DFT results

Crystal  Space group  System  Method  Result  experiment
Ba8O(O2)7  C2/m  (001) surface  r²SCAN  surface energy 0.3 J/m2  -
Na2AlThHO4  I4/mcm  -  GGA-PBEsol  magnetic moment 0.0 μB/atom  -
zinkosite (zinc sulfate)  -  -  r²SCAN  volume 11 Å³/atom  volume = 11.55 Å³/atom (diffraction)
Ag7BiC32N24  Cm  -  r²SCAN+D4  volume 15 Å³/atom  -
Ta-Mo-Pb compound Ta2MoPb  P4/nmm  -  r²SCAN  magnetic moment 0.0 μB/atom  -
Mg31BAsSe31  R3m  -  HSEsol  density 3.35 g/cm³; energy above competing phases 75 meV/atom  -
chalcopyrite copper gallium telluride  -  (101) surface  r²SCAN  surface energy 0.4 J/m2  -
Zn4Ti3Ge3O16  P-1  (1-10) surface  r²SCAN  surface energy 1.1 J/m2  -
Mg3S2Se  Immm  -  r²SCAN  formation energy -1.6 eV/atom  -
Fe3Pt5Si  P4/mmm  -  r²SCAN  formation energy -0.5 eV/atom  -
hafnium silicon selenide  P-3m1  -  r²SCAN+rVV10  formation energy -0.8 eV/atom  -
vanadium rhenium oxide (VReO6)  R3  -  r²SCAN+U  magnetic moment 0.0 μB/atom  -
Y3Ir8Sn4  P63mc  -  a learned potential, on a structure that the potential relaxed and DFT didn't  volume by a learned potential, on a structure that it relaxed and DFT didn't 18.69 Å³ per atom; formation energy by a learned potential, on a structure that it relaxed and DFT didn't -0.410 eV per atom; energy above rivals by a learned potential, on a structure that it relaxed and DFT didn't 227 meV per atom  -
barium uranate  Pbcm  (120) surface  r²SCAN  surface energy 0.8 J/m2  -
B2MoO6  P2/c  -  r²SCAN+U+rVV10  bulk modulus 42 GPa  -
terbium holmium indium oxide (TbHoIn2O6)  Pmc21  -  r²SCAN  binding energy of a hydrogen-like acceptor 42.6 meV; orbital radius of a hydrogen-like acceptor 5.4 Å; binding energy of a hydrogen-like donor 7.2 meV; orbital radius of a hydrogen-like donor 31.8 Å; static permittivity that screens a point charge 32.0  -
SbTe5  P2/m  -  r²SCAN+rVV10  shear modulus 9 GPa; Young's modulus 24 GPa  -
Cs-Sr-Ni compound CsSr7Ni12  P3m1  -  r²SCAN+rVV10  volume 25 Å³/atom  -
lutetium magnesium aluminum selenide (LuMgAlSe4)  Imma  -  r²SCANh  formation energy -1.5 eV/atom  -
praseodymium technetium oxide (Pr2TcO5)  I4/m  -  r²SCAN  volume 15 Å³/atom  -
Ba5Mn5O48S12Tl2  P2  -  r²SCAN+U  density 4.05 g/cm³; energy above competing phases 25 meV/atom  -
N9O3Zr8  R-3  -  r²SCAN  volume 13 Å³/atom  -
silicon diselenide  P21/c  -  r²SCAN  bulk modulus 10 GPa  -
barium superoxide  R-3m  -  r²SCAN+rVV10  volume 14 Å³/atom  -
magnesium rhodium germanide (MgRh2Ge2)  P-3m1  (0001) surface  r²SCAN  surface energy 0.7 J/m2  -
RaGeSi5N8  Pmn21  -  HSE  formation energy -1.1 eV/atom  -
Tl2Ga2Se3S  C2/c  -  r²SCAN  volume 28 Å³/atom  -
platinum telluride (PtTe3)  P-3m1  -  r²SCAN+rVV10  formation energy -0.3 eV/atom  -
calcium silicide (Ca5Si3)  I4/mcm  -  r²SCAN  volume 27 Å³/atom  volume = 27.13 Å³/atom (diffraction)
rubidium cadmium tin sulfide (Rb2CdSnS4)  C2/c  -  HSE  theoretical band gap 2.6 eV  -
CdLa2O2Se2  P42/nmc  -  HSE  theoretical least direct gap 3.03 eV  band gap = 3.3 eV (tetragonal, approximate)
Ge3SbAs2  C2/m  -  r²SCAN+rVV10  magnetic moment 0.0 μB/atom  -